Simulation summary

formula  symmetry  theory  cell volume per atom [Å3/atom]  expt.
C2MoSi  P3m1  PET-MAD-S 1.6 (machine-learned potential)  11.5  -
fluorite-type CoSi2  Fm-3m  LDA  12.3  volume 12.87 Å³/atom (diffraction)